DFT results

At the r2SCAN level, EuSn(BO3)2 (R-3) (remark: the magnetic order is undecided) shows a magnetization M of 0.70 μB/atom. At the r2SCAN+rVV10 level, the (110) surface plane of EuBr₂ (europium(II) bromide) (Pa3̄) shows a surface energy of 0.38 J m-2. At the r2SCAN+U level, VTa₂O₆ (P4₂/mnm) shows a theoretical density of 8.09 g cm⁻³ and an energy relative to the most stable decomposition products of -60 meV/atom. According to r2SCAN+rVV10, La3Ag3Sb4 (I-43d) has a V/N of 26.4 Å³ per atom. At the r2SCAN level, Ga₄Co₅Ge (C2/m) shows a theoretical density of 9.17 g cm⁻³, an energy relative to the most stable decomposition products of 29 meV/atom, a cohesive energy of 4.03 eV per atom and a N(EF) of 0.26 per eV per atom. At the r2SCAN level, the (100) surface of Zn4Ta2O9 (Pbcn) shows a valence band maximum below the vacuum level of 6.48 eV. At the r2SCAN+rVV10 level, Bi₂S₃ (bismuth sulfide) (R3̄m) shows a V/N of 26.2 Å³ per atom. In experiments on Bi2S3 (Pnma), the volume is 25.11 Å³/atom (diffraction). According to r2SCAN, TlLiO (Pnma) has a magnetization M of 0.00 μB/atom. At the PBEsol level, AgNbO₃ (silver niobate) (R3c) shows a ΔHf of -1.88 eV per atom. According to HSE06, Tl2Ti2O7 (Fd-3m) has a calculated min. direct gap of 0.95 eV and a calculated fundamental gap including spin–orbit effects of 0.64 eV. According to r2SCAN, Cd2TeS (I-42d) has a bulk modulus of 49 GPa. At the the study of doping limits (r2SCAN+rVV10, against HSE06's band edges) level, Hf4Se7S (P3m1) shows a Fermi-level limit for hole doping, measured upward from the top of the valence band of 0.01 eV and an n-type Fermi-level pinning position below the conduction band edge of -0.98 eV. According to r2SCAN, BaNb₂O₆ (barium metaniobate) (Pbam) has a shear modulus μ of 62 GPa and a tensile modulus of 160 GPa. At the r2SCAN level, the CuNi₂Ho₂ (013) surface (Immm) (non-spin-polarized) shows a WF of 3.27 eV. According to RPBE, the GaNiLa (100) surface (P2₁/c) has a C adsorption energy (RPBE) of 2.50 eV, a RPBE adsorption energy of CH₃ of 0.37 eV and a RPBE adsorption energy difference ΔE_C − ΔE_CH₃ of 2.13 eV. At the r2SCAN level, Ta2Mn2Co3NiSb4 (C2) shows a theoretical density of 9.59 g cm⁻³, an energy relative to the most stable decomposition products of 17 meV/atom, a cohesive energy of 4.58 eV per atom and a N(EF) of 0.27 per eV per atom. At the r2SCAN level, the InPbGe₄N₇ (0001) surface (P31c) (remark: perhaps lowered by a distortion) shows a surface energy of 1.55 J m-2. At the r2SCAN level, the Ga₂Zr (100) surface (Cmmm) shows a surface energy of 1.25 J m-2. At the HSE06 with spin-orbit coupling where it matters, over all directions level, Al₂Be₂MgN₄ (P3̄m1) shows a CBM effective mass of 0.55 m_e. According to HSE06, Pb₂CaO₂Br₂ (C2/m) has a calculated band-gap energy of 3.39 eV. According to r2SCAN, Fe2PdPt (P4/mmm) has a ΔHf of -0.24 eV per atom. At the r2SCAN+rVV10, against HSE06's band edges level, interstitial Co in MoTe2O7 (P21/c) shows a depth of the defect's deepest level from the nearer band edge of 1.58 eV, a donor ionization energy ΔED from the conduction band edge of 0.97 eV and an acceptor level position above Ev of 3.36 eV. At the r2SCAN level, the 8H-zinc sulfide (112̄0) surface shows a valence band maximum below the vacuum level of 6.36 eV. In the lab, ZnS (phase not stated) shows an ionisation energy of 7.5 eV. According to r2SCAN, Zr₄ON (I4₁md) has a theoretical density of 6.81 g cm⁻³, an energy relative to the most stable decomposition products of 20 meV/atom, a cohesive energy of 6.73 eV per atom and a N(EF) of 0.40 per eV per atom.